Formula; Space group; Case; Functional; Remark; Result; measured
Ti2NiAl8; P4/mmm; -; PBEsol+DMFT; -; calculated E_gap 0.00 eV; -
cesium sulfide; Fm-3m, No. 225; -; PBEsol; -; "lowest zone-center optical phonon frequency (negative if imaginary) 63.68 cm-1; Tr(κL)/3 at room temperature 1.504 W/(m K); average lattice thermal conductivity of the isotopically pure crystal at room temperature 1.504 W/(m K)"; -
NaLi2AcP2; P-3m1; -3% biaxial strain in the (0001) plane; LDA; -; calculated E_gap 0.58 eV; -
GeTiO4; P2/c, No. 13; -; HSE06; -; calculated smallest valence-to-conduction band gap at the same k-point 4.224 eV; -
Mg4ZnCdAs4; Cm, No. 8; -; PET-OMat-S (machine-learned potential); without LO-TO splitting; ω_max(Γ) 266 cm-1; -
ZrTa2C; Cmmm; +1% biaxial strain in the (001) plane; PBEsol; -; V/N 16.1 Å³/atom; -
AlHf4N4; I4/m, No. 87; with the lattice vectors of ScHf4N4; r2SCAN; -; lowest zone-center optical phonon frequency (negative if imaginary) 43.53 cm-1; -
TiTeSe2S2; P-1, No. 2; -; rVV10; -; lowest zone-center optical phonon frequency (negative if imaginary) -83.64 cm-1; -
Tl2Au2Se3S; Amm2, No. 38; -; optB88-vdW; -; electronic density of states near the Fermi level (within about 0.2 eV) 0.076 states/eV per atom; -
Ba2Nb2O7; C2/m; +3% uniaxial strain along [010]; G0W0+BSE; -; "binding energy E_bind of the lowest momentum-direct exciton 1.634 eV; lowest bright exciton energy 4.337 eV; index of refraction n at a wavelength of 589 nm accounting for electron-hole attraction 1.897"; -
RbScGeBr6; P312, No. 149; -; HSE06; -; calculated smallest valence-to-conduction band gap at the same k-point 3.882 eV; -
niobium pentoxide; Fdd2, No. 43; -; r2SCAN; doubtful: it relaxed to a cell whose proportions differ from the given one's by over 8%; V/N 22.6 Å³/atom; Nb2O5 (C2/c): volume = 11.91 Å³/atom (diffraction)